Q: What does r²SCAN give for InSb2GaAlAs5 (Cm)?
A: The atomic volume is 27.4 Å^3/atom.

Task: estimate the HSE06 result for trigonal ordered Cd0.375Hg0.25Zn0.375S (P3m1, no. 156) (-2% biaxial strain in the (0001) plane).
Answer: a 3.956 Å, c 27.03 Å, mass density 5.399 g/cc, average nearest-neighbor distance ⟨d_NN⟩ 2.431 Å, min. Cd–1NN distance 2.499 Å and distance from cadmium to the furthest atom in its first coordination sphere 2.530 Å

Task: estimate the HSE06 result for ScIn2N3 (P-3m1) (-1.5% biaxial strain in the (0001) plane).
Answer: calculated lowest direct bandgap 2.295 eV

Q: What does SevenNet-l3i5 (machine-learned potential) give for hexagonal NiTaP2 (P63/mmc, no. 194)?
A: The G_VRH is 84.82 GPa, the VRH Young's modulus is 221.1 GPa, the c11 is 252.2 GPa, the c12 is 118.0 GPa, the c13 is 162.4 GPa and the c33 is 343.3 GPa.

Q: What does HISS give for Ta5W (P4/mmm)?
A: The atomic volume is 17.7 Å^3/atom.

Task: estimate the HSE06 result for HfGeO4 (Cmmm) (+1% biaxial strain in the (001) plane).
Answer: calculated lowest direct bandgap 3.345 eV

Task: estimate the WC result for monoclinic ordered Sc3Bi2Se0.5S0.5 (C2/m, no. 12) (remark: doubtful: it includes the strain energy of another functional's geometry).
Answer: enthalpy of mixing ΔH_mix from the Immm end members Sc3Bi2Se and Sc3Bi2S 0.299 meV per atom

Q: What does r2SCAN+D3(BJ)+SOC give for 2H-vanadium disulfide?
A: The average DOS within approximately ±0.2 eV of the Fermi level is 0.170 states/eV per atom, the largest local magnetic moment (spin contribution) is 0.994 μ_B and the max. abs. orbital moment on a single atom is 0.007 μ_B.

Q: What does revM11 give for α-vanadium pentoxide (+1.5% shear strain between [010] and [100])?
A: The calculated lowest direct bandgap is 9.565 eV.
As measured, unstrained V2O5 (Pmmn) has a smallest direct gap of 2.3 eV (powder, diffuse reflectance).

Q: What does r²SCAN give for tetragonal Zn3S2Te (I-4m2, no. 119) (-0.5% uniaxial strain along [001])?
A: The a is 4.006 Å, the c is 16.66 Å, the mass density is 4.816 g/cc, the average nearest-neighbor distance ⟨d_NN⟩ is 2.404 Å, the min. Te–1NN distance is 2.588 Å and the distance from tellurium to the furthest atom in its first coordination sphere is 2.588 Å.

Q: What does GLLB-SC give for tetragonal CsNaOsO4 (I-4, no. 82) (-1.5% biaxial strain in the (100) plane)?
A: The calculated band gap E_g is 2.35 eV.

Q: What does r²SCAN give for hexagonal Nb4C2SnS (P-6m2, no. 187)?
A: The intrinsic resistivity at 300 K is 24.8 μΩ cm.